{"formula": "Gd2Pt2In", "sg": "P4/mbm", "xc": "r2SCAN meta-GGA", "volume per atom [Å^3/atom]": 22.4}
{"formula": "ThTi2N4", "sg": "Pm", "xc": "r2SCAN meta-GGA", "volume per atom [Å^3/atom]": 13.1}
{"formula": "Ni2Mn3O8", "sg": "C2/m", "xc": "r2SCAN+U", "volume per atom [Å^3/atom]": 10.0}
{"formula": "LiNiF3", "sg": "R3c", "xc": "r2SCAN meta-GGA", "volume per atom [Å^3/atom]": 10.0}
{"formula": "NbMo3Be3", "sg": "P-6m2", "xc": "r2SCAN+rVV10", "volume per atom [Å^3/atom]": 13.0}
{"formula": "Fe7O10", "sg": "C2/m", "xc": "r2SCAN+U", "volume per atom [Å^3/atom]": 11.1}
{"formula": "Li3TaO4", "sg": "Pnma", "xc": "HSE06 hybrid DFT", "volume per atom [Å^3/atom]": 11.7, "measured": "Li3TaO4 (C2/c): volume 9.39 Å³/atom (diffraction)"}
{"formula": "Ba2GdBiO6", "sg": "R-3", "xc": "r2SCAN meta-GGA", "volume per atom [Å^3/atom]": 16.2}
{"formula": "Hf4Os7As6", "sg": "Im-3m", "xc": "DFT (PBE)", "volume per atom [Å^3/atom]": 16.2}
{"formula": "Sc5Ti3C2", "sg": "P-3m1", "xc": "DFT (PBE)", "volume per atom [Å^3/atom]": 18.0}
{"formula": "LaAl2", "sg": "P6/mmm", "xc": "DFT (PBEsol)", "volume per atom [Å^3/atom]": 23.5}
{"formula": "Hf3WOs4", "sg": "I4/mmm", "xc": "r2SCAN meta-GGA", "volume per atom [Å^3/atom]": 16.5}